Formula  Space group  Case  Functional  Calculated energy band gap [eV]  experimental value
antifluorite Li2O  -  -  LAK  6.04  band gap = 8.0 eV
Ag4AsI  I4/mmm  on the lattice of Na4AsI  WC  0.00  -